Benchmark for Cu2S (P43212)

Lattice constant a: calculated: r2SCAN 4.06 Å; PBEsol 4.039 Å | experiment: 3.996 Å (diffraction)
Volume: calculated: PBEsol 14.1 Å³/atom; r²SCANh 14.67 Å³/atom; HSE06 15.11 Å³/atom; MACE-MPA-0 (machine-learned potential) 14.96 Å³/atom; r²SCAN+D4 14.34 Å³/atom; vdW-DF3-opt1 14.24 Å³/atom; r²SCAN+D3(BJ)-ATM 14.35 Å³/atom; PET-OMAD-S (machine-learned potential) 14.11 Å³/atom; PBEsol+U 14.09 Å³/atom; HSEsol 14.45 Å³/atom; LDA 13.79 Å³/atom; PET-OMat-S (machine-learned potential) 14.77 Å³/atom; r2SCAN 14.56 Å³/atom; B3LYP 16.04 Å³/atom | experiment: 15.02 Å³/atom (diffraction)
Density: calculated: HSE06 5.83 g/cm³; B3LYP 5.49 g/cm³; r2SCAN 6.05 g/cm³; PBEsol 6.248 g/cm³; r²SCAN+rVV10 6.14 g/cm³; r²SCANh 6 g/cm³; HSEsol 6.09 g/cm³ | experiment: 5.93 g/cm³ (tetragonal, quenched high-pressure form, specific gravity)